Computed values

DFT (LDA) gives neutral Liᵢ in GeS₂O₈ [C2/m, no. 12] (33-atom supercell, referenced to the pure elements) (remark: doubtful: it includes the strain energy of another functional's geometry) a formation energy of -2.8 eV.
DFT (r2SCAN) predicts that Re substituting for Ga in Cr2GaC MAX phase [P63/mmc] (1 in 8) (remark: doubtful) has a density of states within about 0.4 eV of the Fermi level of 0.591 states/eV per atom, a spin polarisation near the Fermi level of 18.02 %, a net spin moment of the cell of 11.47 μB and a largest spin moment on one atom of 2.144 μB.
DFT-PBEsol predicts that Cd₂CuP₂O₈ [P1̄, no. 2] has a volume of 13 Å³/atom. When Cd2CuP2O8 (P-1) is measured, the volume is 12.51 Å³/atom (295 K, diffraction).
DD-r²SCANH+SOC predicts that neutral V_O (site 4 of 4) in TaNbO₄ [I4₁, no. 80] (periodic cell with 24 atoms) has a calculated widest gap near the Fermi level of 0.695 eV and a calculated gap between filled and empty levels of 0.695 eV.